Simulation summary

Formula & Symmetry & System & Method & Volume [Å³/atom] & expt. \\
\hline
triclinic K2SnSe3 & P-1 & under biaxial strain of -1.5% in the (001) plane & PET-OMAD-S (machine-learned potential) & 32.2 & - \\
monoclinic HgCd2TeSe2 & Cm & - & HSE03 & 31.3 & - \\
monoclinic ZrTiTa4Mo6 & C2/m & 7.5 GPa & DFT (PBEsol) & 15.9 & - \\
ilmenite-type LiNbO3 & R-3 & -2% biaxial strain in the (11-20) plane & optB88-vdW & 11.0 & unstrained LiNbO3 (R-3): volume = 11.26 Å³/atom (diffraction) \\